CSi$_2$O$_6$ in C222, orthorhombic
functional: hybrid DFT (HSE06)
calculated minimum direct band gap: 8.054 eV

cuprite (cuprous oxide)
functional: DFT-LDA
calculated minimum direct band gap: 0.603 eV
observed: band gap 2.17 eV (0 K, direct)

silica (SiO$_2$) in P3$_1$21, trigonal, at a pressure of 5 GPa
functional: HSE06@PBE
calculated minimum direct band gap: 8.121 eV
observed: SiO2 (P42/mnm) at ambient pressure: optical gap 8.75 eV (single crystal, 290 K, optical absorption threshold)

magnesium phosphide (Mg$_3$P$_2$) in P-3m1, trigonal
functional: DFT (r2SCAN)
calculated minimum direct band gap: 2.548 eV
observed: Mg3P2 (Ia-3): band gap 1.6 eV (approximate value)

Ru$_2$GeSi in P2$_1$, monoclinic, -2.25% axial strain along [010] at fixed cross-section
functional: HSE06@PBE
remark: doubtful: the step to a band edge, which was taken from another method's bands, may not hold here
calculated minimum direct band gap: 0.300 eV
observed: unstrained RuSi0.5Ge0.5 (alloy, P213): band gap 0.2 eV (electrical transport)

In$_2$GaAlSe$_6$ in Cm, monoclinic
functional: HSE06@PBE
calculated minimum direct band gap: 1.360 eV

MgZnTe2 in Cmmm
functional: revPBE+D3(BJ)
calculated minimum direct band gap: 1.659 eV

Zn$_4$SSe$_2$Te in Pm, monoclinic
functional: LAK
calculated minimum direct band gap: 1.887 eV

TiGe$_2$O$_6$ in C222, orthorhombic, at a pressure of 7.5 GPa
functional: GLLB-SC
calculated minimum direct band gap: 7.347 eV

water (H$_2$O) in C222$_1$, orthorhombic
functional: HSE06@PBE
calculated minimum direct band gap: 7.327 eV
observed: H2O (ice, P63/mmc): optical gap 7.4 eV (ultraviolet absorption edge)

GeBi$_4$Te$_7$ in P-3m1, trigonal, at a pressure of 2 GPa
functional: LDA (VWN)
calculated minimum direct band gap: 0.298 eV
observed: GeBi4Te7 (P-3m1) at ambient pressure: band gap 0.21 eV (electrical resistivity)

germanium diselenide (GeSe$_2$) in P3$_2$21, trigonal
functional: PBE+D3(BJ)
calculated minimum direct band gap: 1.056 eV
observed: GeSe2 (P21/c): band gap 2.5 eV (crystalline)

tetragonal lead titanate in P4mm, tetragonal
functional: GW (G₀W₀@PBE)
calculated minimum direct band gap: 3.901 eV

Sc3InN4 in R-3m, +3.6% uniaxial strain along [1-100], other dimensions held
functional: LAK
calculated minimum direct band gap: 2.177 eV

MgCdSe$_2$ in P6$_3$mc, hexagonal
functional: HSE06@PBE
calculated minimum direct band gap: 2.070 eV

rhombohedral perovskite rubidium germanium iodide, biaxial ε$_∥$ = -1.5%, (10-10) plane
functional: HSEsol
calculated minimum direct band gap: 0.368 eV

dimagnesium carbide (Mg$_2$C) in Fm-3m, cubic
functional: revPBE
calculated minimum direct band gap: 1.498 eV

moschelite (HgI) in I4/mmm, at 2 GPa
functional: rev-vdW-DF2
calculated minimum direct band gap: 1.502 eV

ScBiAl$_2$O$_6$ in R3, rhombohedral, biaxial ε$_∥$ = +3%, (0001) plane
functional: hybrid DFT (HSE06)
calculated minimum direct band gap: 4.114 eV

WMoTe$_4$ in P-6m2, hexagonal, biaxial ε$_∥$ = -1%, (0001) plane
functional: HSE06@PBE
calculated minimum direct band gap: 1.558 eV

LiAgGa$_2$S$_4$ in I-42m, tetragonal, biaxial ε$_∥$ = +1.2%, (001) plane
functional: HSE06@PBE
calculated minimum direct band gap: 2.502 eV

SrIn$_2$P$_2$ in P6$_3$/mmc, hexagonal, +3% axial strain along [0001] at fixed cross-section
functional: DFT (PBE)
calculated minimum direct band gap: 0.443 eV

WTeO$_6$ in P4cc, tetragonal, at a pressure of 2.5 GPa
functional: HSE06@PBE
calculated minimum direct band gap: 1.973 eV

zinc hexafluorostannate (ZnSnF$_6$) in Pm, monoclinic
functional: PBE0@PBE
calculated minimum direct band gap: 4.789 eV

Mo$_2$SeTe$_3$ in P3m1, trigonal
functional: GW (G₀W₀@PBE)
remark: doubtful
calculated minimum direct band gap: 1.253 eV

Cs2HgF4 in I4/mmm, +3% biaxial strain in the (001) plane
functional: DFT-LDA
calculated minimum direct band gap: 3.507 eV

molybdenum trioxide (MoO$_3$), two-dimensional (2D) nanosheet, biaxial strain ε$_∥$ = +1%
functional: WC
calculated minimum direct band gap: 2.464 eV

InGaAlP$_3$ in Cm, monoclinic, at a pressure of 1 GPa
functional: HSE06@PBE
calculated minimum direct band gap: 2.345 eV

HfSn$_3$O$_8$ in P-4m2, tetragonal, at a pressure of 8 GPa
functional: HSE06@PBE
calculated minimum direct band gap: 3.025 eV

sodium nitrite (NaNO$_2$) in Imm2, orthorhombic, ε_[001] = +1.6%, uniaxial
functional: HSE06@PBE
calculated minimum direct band gap: 4.554 eV
observed: unstrained NaNO2 (Imm2): optical gap 3.14 eV (single crystal, 298 K, approximate, optical absorption edge)

Ga3P2As in P3m1, +2.25% uniaxial strain along [0001]
functional: GW (G₀W₀@PBE)
calculated minimum direct band gap: 2.136 eV

cubic potassium niobate, +1.5% shear, axes [001] and [110]
functional: HSE03
calculated minimum direct band gap: 3.045 eV